Simulation summary

Crystal  Space group  Case  Theory  Mean atomic volume [Å³ per atom]  lab value
Ti3Pt3Ge2Si  I-4m2, No. 119  -  DFT (PBEsol)  17.2  -
Cd5HgS6  P-3m1  -  DFT (PBEsol)  19.9  -
Fe4PtNi3  C2/m  +0.5% biaxial strain in the (001) plane  DFT (PBE)  12.1  -
Nb2O5  I4/mmm, No. 139  -  DFT (r2SCAN)  18.8  Nb2O5 (C2/c): volume 11.91 Å³/atom (diffraction)
CoNi2Si6  Immm, No. 71  -  DFT-LDA  12.5  -
InGaSeTe  P-6m2, No. 187  under 4 GPa  PBE+D3(BJ)  26.7  -
monoclinic BaBiO3  C2/m, No. 12  uniaxial [010] strain of -0.5%  PET-OMAD-S (machine-learned potential)  16.4  unstrained BaBiO3 (C2/m): volume 16.42 Å³/atom (diffraction)
LiAlZr2O6  P4/mmm, No. 123  -  DFT (r2SCAN)  13.2  -
HfSi3O8  P2, No. 3  -  PET-OMat-S (machine-learned potential)  8.9  -
FeI3O9  P63, No. 173  -  PBE+U  15.8  -
AlGaMgO4  R3m  -  MACE-MPA-0 (machine-learned potential)  10.6  -
B2 LiMg  Pm-3m  -  r2SCAN+D3(BJ)  19.6  -
TiSi2O6  C2, No. 5  biaxial ε∥ = +0.75%, (001) plane  PET-MAD-S 1.6 (machine-learned potential)  14.6  -
Cd5S4Te  R-3m  -  DFT (PBEsol)  21.1  -
Pb3Ti2SnO9  P4mm, No. 99  biaxial ε∥ = -1.6%, (001) plane  DFT (PBEsol)  13.2  -
KTlSnF6  P3m1, No. 156  -  DFT (PBEsol)  16.1  -
beta-InSe  P63/mmc  -  PBE+D3(BJ)  29.5  -
Ti3MoRuCo  P4mm  -1% biaxial strain in the (001) plane  MACE-MPA-0 (machine-learned potential)  14.4  -
ordered TiTe0.25S0.75  P-6m2, No. 187  -  DFT (r2SCAN)  16.3  -
CsCl-type ScAl  -  biaxial ε∥ = +4.5%, (111) plane  PET-OMAD-S (machine-learned potential)  20.3  -
SrMgHfTiO6  F-43m, No. 216  under 8 GPa  DFT (PBEsol)  11.9  -
rock-salt InN  -  -  DFT (PBE)  13.2  InN (P63mc): volume 15.39 Å³/atom (diffraction)
ordered Al0.75In1.25O3  P1, No. 1  -  MACE-MPA-0 (machine-learned potential)  10.8  -
ordered In0.2Sc0.8N  I4/m, No. 87  -  DFT (r2SCAN)  11.6  -
ordered In0.5Ga1.5O3  R3, No. 146  -  MACE-MPA-0 (machine-learned potential)  10.7  -
Ta2Ru3Ni3  Pmmm, No. 47  -  PET-OMat-S (machine-learned potential)  13.6  -
Na4SrS2F2  P4/mmm, No. 123  -  PBE+D3(BJ)  25.5  -
NbW2PdSi5  Cm, No. 8  -  DFT (PBEsol)  14.1  -
ordered WSe0.25S1.75  R3m, No. 160  biaxial ε∥ = -1%, (0001) plane  DFT-LDA  17.3  -
GeSi2  C2/m, No. 12  uniaxial [100] strain of -3%  Tersoff (force field)  20.5  -
InBP2  P3m1, No. 156  -  revPBE  18.9  -
Pt2NiCuAl5  P3m1, No. 156  under 4.5 GPa  PET-MAD-S 1.6 (machine-learned potential)  15.8  -